Calculated properties

Formula & Space group & System & experiment & Functional & Result \\
\hline
BaTiO3 & Amm2 & +2% biaxial strain in the (010) plane & BaTiO3 (Amm2): a = 3.99, b = 5.669, c = 5.682 Å (diffraction, on the paper's own axes); unstrained BaTiO3 (P4mm): density 6.01 g/cm³ (ceramic, sintered, made by direct writing, near full density) & DFT-PBEsol & a-axis lattice constant 4.041 angstrom; b 5.639 angstrom; unit-cell parameter c 5.819 angstrom; mass density 5.841 g/cm3; average nearest-neighbor distance 2.077 angstrom; minimum distance from O to its nearest neighbors 1.850 angstrom \\
Nb$_{4}$CN$_{3}$ & P$\bar{6}$m2, #187 & - & - & DFT (r2SCAN) & a-axis lattice constant 3.119 angstrom; unit-cell parameter c 10.50 angstrom; mass density 7.988 g/cm3; average nearest-neighbor distance 2.203 angstrom \\
carbon (C) & - & two-dimensional (2D) nanosheet & - & DFT-PBE & a-axis lattice constant 2.466 angstrom; average nearest-neighbor distance 1.424 angstrom; separation of the outermost nuclei along the surface normal 0.000 angstrom \\
PbZr$_{2}$O$_{3}$ & P$\bar{6}$m2, #187 & - & - & DFT-PBEsol & a-axis lattice constant 3.135 angstrom; unit-cell parameter c 10.11 angstrom; mass density 8.444 g/cm3; average nearest-neighbor distance 2.327 angstrom \\
TiZr$_{2}$Pb$_{3}$O$_{9}$ & Pm, #6 & +1% biaxial strain in the (001) plane & - & DFT-PBEsol & a-axis lattice constant 4.260 angstrom; b 4.092 angstrom; unit-cell parameter c 12.04 angstrom; mass density 7.879 g/cm3; average nearest-neighbor distance 2.049 angstrom; minimum distance from O to its nearest neighbors 1.762 angstrom \\
VZnSrF$_{7}$ & C2, #5 & - & - & PBE+U & a-axis lattice constant 11.05 angstrom; b 10.27 angstrom; unit-cell parameter c 5.495 angstrom; angle between the a and c axes of the conventional cell 119.6 deg \\
SiGe & P$\bar{6}$m2, #187 & - & - & DFT-PBE & a-axis lattice constant 3.943 angstrom; unit-cell parameter c 19.56 angstrom; mass density 3.811 g/cm3; average nearest-neighbor distance 2.411 angstrom; shortest interatomic distance involving Si 2.383 angstrom \\
NbTaN & P3m1, #156 & -1% uniaxial strain along [0001] & - & DFT-PBEsol & a-axis lattice constant 3.107 angstrom; unit-cell parameter c 4.762 angstrom; mass density 12.01 g/cm3; average nearest-neighbor distance 2.150 angstrom; minimum distance from N to its nearest neighbors 2.147 angstrom; longest N–X distance (X = first-shell neighbor) 2.157 angstrom \\